Computed values

formula & symmetry & system & measured & theory & result \\
\hline
Ag$_2$C$_6$H$_3$O$_4$SBr·H$_2$O & P2$_1$/c, #14 & - & - & r2SCAN+rVV10 & ΔE$_f$ -0.4 eV atom⁻¹ \\
Ga1 Mg1 Nd1 & P$\bar{6}$2m, #189 & - & volume = 24.05 Å³/atom (diffraction) & r²SCAN & mean atomic volume 24 A^3/atom \\
MgSnF6 & Fm-3m & - & - & r²SCAN & shear modulus μ 41 GPa; E 105 GPa \\
O9 Sr3 W2 & C2/c, #15 & zinc interstitial defect (Zn$_{i}$) & - & the study of a defect (r2SCAN, against HSE06's band edges, with one trapped carrier's self-interaction removed) & defect formation energy for a midgap Fermi level, minimized over the allowed atomic chemical potentials 0.29 eV; formation energy of the interstitial with the Fermi level at midgap, referenced to the pure element 0.29 eV \\